Q: What does r²SCAN give for orthorhombic MnCd3Te4 (space group Pmm2)?
A: The a-axis length is 4.595 Å, the unit-cell edge length b is 9.194 Å and the unit-cell parameter c is 6.488 Å.

Task: estimate the PBE result for a (001) thin film of nickel hydride (ca. 7 Å thick).
Answer: a-axis length 2.632 Å and z_max − z_min of the atomic positions 5.926 Å

Task: estimate the PBEsol result for tetragonal SnInAg6 (space group P4/mmm).
Answer: a-axis length 4.160 Å and unit-cell parameter c 8.300 Å

Task: estimate the r²SCAN result for a gallium atom occupying a cadmium lattice site (next to 3 Se and 1 Te) in rhombohedral Cd4SSeTe2 (space group R3m) (1/16 substitution).
Answer: a-axis length 4.442 Å, unit-cell parameter c 43.47 Å, mean dopant-site bond length (CN = 4) 2.614 Å and relative change in volume per atom -0.287 %

Task: estimate the PBEsol result for rhombohedral NbTaCN (space group R3m).
Answer: a-axis length 3.125 Å, unit-cell parameter c 15.37 Å, calculated density 11.49 g/cm^3, mean nearest-neighbour distance 2.179 Å and min. internuclear distance 2.154 Å

Task: estimate the PBE result for CuPt-ordered InGaSb2 (space group R3m).
Answer: a-axis length 4.546 Å, unit-cell parameter c 22.31 Å, calculated density 5.342 g/cm^3, mean nearest-neighbour distance 2.740 Å and min. internuclear distance 2.691 Å

Task: estimate the r2SCAN+D3(BJ) result for trigonal MoW2NbSe8 (space group P3m1).
Answer: a-axis length 3.337 Å and unit-cell parameter c 25.95 Å

Task: estimate the PBE+D3(BJ) result for a thallium atom occupying a cadmium lattice site in β-H2CdO2 (1/9 substitution).
Answer: a-axis length 3.584 Å, unit-cell parameter c 4.589 Å, mean dopant-site bond length (CN = 6) 2.443 Å and relative change in volume per atom 1.894 %

Task: estimate the r²SCAN result for Mo substituting for Ti (site 1 of 2) in HfTiSi3Ge (space group Cm) (1 in 4).
Answer: a-axis length 7.234 Å, unit-cell edge length b 7.253 Å, unit-cell parameter c 7.348 Å, mean dopant-site bond length (CN = 10) 2.694 Å and relative change in volume per atom -0.337 %

Task: estimate the PBEsol result for substitutional iron in hcp cobalt (1/36 substitution).
Answer: a-axis length 2.459 Å, unit-cell parameter c 3.975 Å, mean dopant-site bond length (CN = 12) 2.462 Å and relative change in volume per atom 0.240 %

Task: estimate the PBEsol result for an antimony atom occupying a tin lattice site in tetragonal CZTS (space group I-4) (1/4 substitution).
Answer: a-axis length 5.399 Å, unit-cell parameter c 10.78 Å, mean dopant-site bond length (CN = 4) 2.538 Å and relative change in volume per atom 0.692 %

Q: What does PBEsol give for monoclinic wolframite scandium niobate?
A: The a-axis length is 4.808 Å, the unit-cell edge length b is 5.665 Å and the unit-cell parameter c is 5.073 Å.

Task: estimate the PBEsol result for Ga2AlAs3 (space group Imm2) (under +0.75% of biaxial strain in the (001) plane).
Answer: a-axis length 4.044 Å and unit-cell edge length b 12.12 Å

Q: What does PBE give for GaP (space group R-3m)?
A: The a-axis length is 3.883 Å, the unit-cell parameter c is 19.30 Å, the calculated density is 3.982 g/cm^3, the mean nearest-neighbour distance is 2.310 Å and the min. internuclear distance is 2.216 Å.
When GaP (F-43m) is measured, the density is 4.13 g/cm³ (theoretical density).

Q: What does PBEsol give for an arsenic atom occupying a silicon lattice site (next to 2 Co, 2 Ni and 6 Si) in orthorhombic Ni3CoSi8 (space group Pmmm) (As doping level: 6.25%)?
A: The a-axis length is 3.809 Å, the unit-cell edge length b is 5.396 Å, the unit-cell parameter c is 7.612 Å, the mean dopant-site bond length (CN = 10) is 2.591 Å and the relative change in volume per atom is 1.854 %.

Q: What does r²SCAN give for a bismuth atom occupying a germanium lattice site in orthorhombic Pd2SiGe (space group Pmc2_1) (Bi doping level: 12.5%)?
A: The a-axis length is 3.530 Å, the unit-cell edge length b is 6.279 Å, the unit-cell parameter c is 5.741 Å, the mean dopant-site bond length (CN = 8) is 2.796 Å and the relative change in volume per atom is 2.783 %.

Q: What does r²SCAN give for an arsenic atom occupying a silicon lattice site in cubic magnesium silicide (space group Fm-3m) (1/8 substitution)?
A: The a-axis length is 6.327 Å, the mean dopant-site bond length (CN = 8) is 2.816 Å and the relative change in volume per atom is -0.057 %.

Task: estimate the PBE+D3(BJ) result for an indium atom occupying a tungsten lattice site in hexagonal WNbSe2Te2 (space group P-6m2) (1/4 substitution).
Answer: a-axis length 3.475 Å, unit-cell parameter c 13.10 Å, mean dopant-site bond length (CN = 6) 2.922 Å and relative change in volume per atom 2.174 %

Q: What does PBE give for monoclinic Li2SiMoTe6 (space group Cm)?
A: The a-axis length is 12.48 Å, the unit-cell edge length b is 8.405 Å and the unit-cell parameter c is 7.186 Å.

Task: estimate the r²SCAN result for tetragonal Ti2CN (space group I4_1/amd).
Answer: a-axis length 4.275 Å and unit-cell parameter c 8.604 Å

Q: What does PBE give for an oxygen atom occupying a nitrogen lattice site (site 3 of 8) in monoclinic Si5GeN8 (space group Pm) (1/16 substitution)?
A: The a-axis length is 7.851 Å, the unit-cell edge length b is 2.951 Å, the unit-cell parameter c is 7.798 Å, the mean dopant-site bond length (CN = 3) is 1.878 Å and the relative change in volume per atom is 2.058 %.

Q: What does PBEsol give for tetragonal BaFe2As2 (space group I4/mmm)?
A: The a-axis length is 3.917 Å and the unit-cell parameter c is 12.38 Å.
Experimentally, it has a = 3.962, c = 13.017 Å (tetragonal ThCr2Si2-type, powder, 297 K, X-ray diffraction).

Task: estimate the PBE result for tetragonal NiCoSr2O5 (space group P4/mmm).
Answer: a-axis length 5.527 Å, unit-cell parameter c 3.668 Å, calculated density 5.524 g/cm^3, mean nearest-neighbour distance 2.036 Å and Sr–neighbour distance averaged over the 10 closest atoms 2.698 Å

Q: What does PBEsol give for trigonal Pb3Se2Te (space group P-3m1) (biaxial ε_∥ = -1.5% in (0001) ∥ {111}_cubic)?
A: The a-axis length is 4.324 Å and the unit-cell parameter c is 10.96 Å.